First-principles data

* Pb₄Zn₄S₇Se (space group P3m1), at the lattice parameters of Pb₄Cd₄S₇Se: DFT-HSE06 calculated bandgap energy 1.20 eV
* CdHg2ZnTe4 (space group R3m), on the lattice of PbHg2ZnTe4: DFT-PBEsol calculated bandgap energy 0.00 eV
* FeCoSi (space group P6₃/mmc): rev-vdW-DF2 calculated bandgap energy 0.00 eV
* ZrTi₃S₈ (space group R3̄m): HSE06+D3 calculated bandgap energy 0.80 eV
* CdPt₅Pd₂ (space group I4/mmm): HISS calculated bandgap energy 0.00 eV
* BaSrPdAg₃Ga₄ (space group I2₁2₁2₁), +1.5% axial strain in the [001] direction: DFT-PBEsol calculated bandgap energy 0.00 eV
* Zr₃VAu₂ (space group Cm): DFT (LDA) calculated bandgap energy 0.00 eV
* Mo₂Si (space group P6̄2m): DFT-r2SCAN calculated bandgap energy 0.00 eV
* Mg₂AgGaTe₃Se (space group Cc): CAM-B3LYP calculated bandgap energy 3.72 eV
* Ru2Sb3 (space group R-3c), on the lattice of Fe2Sb3: DFT-HSE06 calculated bandgap energy 0.00 eV
* C₂H₄N₂O₂ (space group P2₁/c): HSE06+D3 calculated bandgap energy 4.95 eV
* Zr3HfSb2As2 (space group P-6m2): DFT-HSE06 calculated bandgap energy 0.00 eV
* Pb₂TeSe (space group P4/mmm): DFT-PBEsol calculated bandgap energy 0.00 eV; vs measured: PbSe0.5Te0.5 (alloy, Fm-3m): band gap 0.3 eV (300 K, optical gap)
* CaInSn (space group P63/mmc): HISS calculated bandgap energy 0.00 eV
* Pb₃MgSe₄ (space group I4/mmm): DFT-HSE06 calculated bandgap energy 0.82 eV
* Ir₃Co₄ (space group Immm), P = 6 GPa: BEEF-vdW calculated bandgap energy 0.00 eV
* Hf₃S₅Se (space group Cm), applied [010]–[100] shear of +1.5%: PBEsol0 calculated bandgap energy 2.24 eV; vs measured: unstrained Hf3S5Se (alloy, P-3m1): band gap 1.73 eV (300 K, optical absorption edge)
* Sn2GeSe6, sheet, -0.5% biaxial strain in its plane: PBEsol+D3(BJ) calculated bandgap energy 0.28 eV
* Sc₄Hf₂TlIn (space group P4/mmm), -0.75% isotropic strain within the (001) plane: DFT-PBEsol calculated bandgap energy 0.00 eV
* Ta₅Mn₄Ni (space group P4/mmm), +1% isotropic strain within the (001) plane: DFT-HSE06 calculated bandgap energy 0.00 eV
* Zr₂MoAg (space group P4/mmm): DFT-PBEsol calculated bandgap energy 0.00 eV
* Tl5HF4 (space group C2/m), on the lattice of Cs5HF4: DFT-HSE06 calculated bandgap energy 2.57 eV
* Cu₄Zn₂SiGeS₈ (space group C2), +1% axial strain in the [010] direction: DFT-PBEsol calculated bandgap energy 0.91 eV
* CsLaTe2 (space group P63/mmc): DFT-HSE06 calculated bandgap energy 2.25 eV
* Cr2HgN (space group Pmmn): PBEsol+DMFT calculated bandgap energy 0.00 eV
* NiZn₂Cu₄ (space group R3m): SOGGA calculated bandgap energy 0.00 eV
* Ge₄SiC₅ (space group R3m), P = 8 GPa: DFT-HSE06 calculated bandgap energy 0.00 eV
* Bi₂LaGaO₆ (space group R3): DFT-r2SCAN calculated bandgap energy 3.30 eV
* Ni₃P₂ (space group P4̄m2), +1% axial strain in the [100] direction: DFT-HSE06 calculated bandgap energy 0.00 eV
* Ni₃Pt₄Cu (space group P4/mmm): HSE03 calculated bandgap energy 0.00 eV
* LuInO₃ (space group R3c), at the lattice parameters of LuBiO₃: optB88-vdW calculated bandgap energy 1.47 eV
* Ti₄CuRh (space group P4/mmm): DFT-PBEsol calculated bandgap energy 0.00 eV